Simulation summary

- LiRuSb₂O₆ (space group R3): SevenNet-l3i5 (machine-learned potential) (remark: doubtful: it relaxed to a cell whose proportions differ from the given one's by over 8%) atomic volume 13.2 Å³/atom
- ScGeSbTe₄ (space group R3m), ε_biax = +1.5% in the (0001) plane: r2SCAN+rVV10 atomic volume 30.5 Å³/atom
- ZnIn₂SnO₆ (space group R3), uniaxial [0001] strain of -1.2%: r2SCAN atomic volume 12.0 Å³/atom
- SrYAg₂ (space group P4/mmm): optB88-vdW atomic volume 25.7 Å³/atom
- HfMgB₄ (space group P6/mmm), 1:1 superlattice: PBEsol atomic volume 9.7 Å³/atom
- BaAg₂S₂ (space group I4₁/amd): r2SCAN atomic volume 26.8 Å³/atom [experiment: BaAg2S2 (P-3m1): volume 23.97 Å³/atom (diffraction)]
- Hg5S2Se3 (space group R3m): r2SCAN atomic volume 28.1 Å³/atom
- Hg₂Zn₃Se₄Te (space group R3m): r2SCAN atomic volume 26.5 Å³/atom
- AgZnAsO₄ (space group I4̄): MACE-MPA-0 (machine-learned potential) atomic volume 15.7 Å³/atom
- Mg₃ZnO₄ (space group Pm3̄m), uniaxial [111] strain of -1.5%: WC atomic volume 9.5 Å³/atom
- BaCa2S3 (space group Immm): PET-OMat-S (machine-learned potential) atomic volume 26.9 Å³/atom
- sodium lanthanum titanate (NaLaTi₂O₆) (space group R3): SevenNet-l3i5 (machine-learned potential) atomic volume 11.9 Å³/atom
- Sr₂YScNi₄Zn₂ (space group C222): r2SCAN+rVV10 atomic volume 19.5 Å³/atom
- Cu₃Te₂ (space group P4mm): optB88-vdW atomic volume 20.9 Å³/atom
- GeSi₃C₃Sn (space group Cm): HSEsol atomic volume 13.6 Å³/atom
- Ti₂PS₂ (space group C2/m): BEEF-vdW atomic volume 18.7 Å³/atom
- Heusler TiCo₂Al (space group Fm3̄m), ε_biax = +3.6% in the (001) plane: r2SCAN atomic volume 12.7 Å³/atom
- In₇P₅Sb₂ (space group R3m): PET-OMat-S (machine-learned potential) atomic volume 29.1 Å³/atom
- Bi₄Se₄Br₃Cl (space group Cm): rVV10 atomic volume 31.8 Å³/atom
- MgAs₂ (space group I4₁22): r2SCAN atomic volume 24.1 Å³/atom
- PdIn (space group R3̄m): r2SCAN atomic volume 17.4 Å³/atom
- In4Bi (space group P-3m1), -1.6% uniaxial strain along [1-100]: r2SCAN atomic volume 27.8 Å³/atom
- α-lithium iodate, at 5 gigapascals: r2SCAN atomic volume 11.9 Å³/atom [experiment: LiIO3 (P63) at ambient pressure: volume 13.44 Å³/atom (diffraction)]
- In3Al2NSb4 (space group R3m): HSE06 atomic volume 28.5 Å³/atom
- Cu₂HgGeS₃Te (space group Cm): PET-OMat-S (machine-learned potential) atomic volume 22.5 Å³/atom
- Cd3In3P3Se2S (space group Cm), at 1 GPa: SevenNet-l3i5 (machine-learned potential) atomic volume 27.1 Å³/atom
- NbZn₂ (space group P6/mmm): r2SCAN atomic volume 15.2 Å³/atom [experiment: NbZn2 (P63/mmc): volume 15.02 Å³/atom (diffraction)]
- ScHfZn4 (space group P4/mmm): SOGGA atomic volume 16.1 Å³/atom
- VFeRhPt (space group Pmmm): PET-OMat-S (machine-learned potential) atomic volume 13.5 Å³/atom
- YScZn6 (space group P4/mmm): revTPSS atomic volume 15.9 Å³/atom
- LiAgTa2O6 (space group R3): LDA atomic volume 11.1 Å³/atom
- ZrSn₂ (space group I4/mcm): PET-MAD-S 1.6 (machine-learned potential) (remark: doubtful) atomic volume 26.3 Å³/atom